DFT results

crystal, space group, case, measured, method, theoretical minimum direct band gap [eV]
2H-tungsten ditelluride, -, -, -, r²SCAN+rVV10, 1.069
Si₃H, P3̄m1, "sheet, 2 layers", -, HSEsol, 2.064
BiSbSeTe2, R3m, "sheet, 2 layers", -, r²SCAN+D3(BJ), 0.713
rock salt sodium bromide, Fm3̄m, -, "band gap 7.5 eV (rock-salt, approximate)", PBE, 4.231
In₃PSb₂ (010) surface, Imm2, 6.7 Å film, -, PBEsol, 0.659
monoclinic indium germanate (110) surface, -, 5.3 Å film, bulk In2Ge2O7 (C2/m): band gap 4.43 eV, HSE06@PBE, 3.335
indium monotelluride, P6₃/mmc, "sheet, 1 layer", "InTe (P63/mmc): band gap 1.8 eV (film, 2 layers, scanning tunnelling spectroscopy)", PW91, 1.631
BiTeI, P3m1, "sheet, 2 layers", bulk BiTeI (P-3m1): band gap 0.38 eV, revPBE+D3(BJ), 1.433
BeZnO₂ (beryllium zinc oxide), I4̄2d, "(110) slab, 4.6 Å film", -, HSE06@PBE, 4.480
orthorhombic germanium monosulfide, -, "sheet, 2 layers", "bulk GeS (Pnma): smallest direct gap 1.7 eV (single crystal, 20 K, photoreflectance)", rev-vdW-DF2, 1.437
In₃Ga₂P₃As₂ (010) surface, Imm2, 4.1 Å film, -, PBEsol, 1.048
GeSc2S4, I-4m2, "(100) surface, 5.2 Å film", -, HSE06, 2.638
LiNbS₃ (lithium niobium sulfide), R3c, "(112̄0) slab, 6.3 Å film", -, HSE06@PBE, 2.268
GaAl₂PAs₂ (010) surface, Imm2, 6.0 Å film, -, PBE, 0.705
BiInS₃ (bismuth indium sulfide), P2₁/m, "(010) slab, 7.7 Å film", "BiInS3 (Pnma): band gap 1.3 eV (film, 500 nm, optical absorption)", PBEsol, 1.872
α-gallium nitride (101̄0) surface, -, 11.2 Å film, bulk GaN (P63mc): band gap 3.36 eV (bulk), HSE06@PBE, 2.646
rock-salt CaO, Fm-3m, "(110) surface, 8.6 Å film", "bulk CaO (Fm-3m): smallest direct gap 7.08 eV (assigned to Γ though others put the least direct gap at X, at an unstated temperature)", HSE06@PBE, 3.428
Pb₃SnO₄ (lead tin oxide), Pm, "sheet, 2 layers", -, PBE0@PBE, 3.234
Be₃Zn₃S₄Se₂ (010) surface, Cm, 11.2 Å film, -, HSE06@PBE, 3.978
Pb₆S₃SeTe₂ (110) surface, P2/m, 11.5 Å film, -, LDA, 0.449
Cd₃S₂Se (112̄0) surface, P3m1, 4.3 Å film, -, LDA, 1.994
zircon-type BTaO₄ (110) surface, -, 13.2 Å film, -, HSE06@PBE, 5.345
antifluorite lithium selenide (111) surface, -, 6.9 Å film, -, PBE+D3, 3.186
yttrium tantalate (100) surface, P2₁, 10.3 Å film, bulk YTaO4 (C2/c): band gap 5.0 eV (transmittance), HSE06@PBE, 4.905